Simulation summary

r²SCAN predicts that FeCo₂ (I4/mmm, #139) has a magnetic moment per atom of 2.1 μB/atom. r²SCAN predicts that thiospinel FeSc₂S₄ has a magnetic moment per atom of 0.0 μB/atom. r²SCAN gives Y₂FeCuC (P4/mmm, #123) a magnetic moment per atom of 0.0 μB/atom. r²SCAN+U predicts that Sr₂CoTiO₆ (P4/mmm, #123) has a magnetic moment per atom of 0.3 μB/atom. r²SCAN predicts that Fe₃Si (I4/mmm, #139) has a magnetic moment per atom of 1.9 μB/atom. Experiment gives Fe3Si (Fm-3m) a saturation moment per atom of 1.2 μB (saturation magnetization). r²SCAN gives Nb₆MnAl (Pm-3, #200) a magnetic moment per atom of 0.1 μB/atom. r²SCAN predicts that EuScGe₂O₇ (C2, #5) has a magnetic moment per atom of 0.5 μB/atom. r²SCAN gives Tl2Pb2IrO6 (P-1) a magnetic moment per atom of 0.0 μB/atom. r²SCAN+rVV10 gives Nb₅Se₈ (C2/m, #12) a magnetic moment per atom of 0.0 μB/atom. r²SCAN gives EuNi₉Ge₄ (I4/mcm, #140) a magnetic moment per atom of 0.0 μB/atom. r²SCAN predicts that La₂Ni₉Sb (Cmmm, #65) has a magnetic moment per atom of 0.1 μB/atom. r²SCAN gives NpCo2 (R3m) a magnetic moment per atom of 0.0 μB/atom.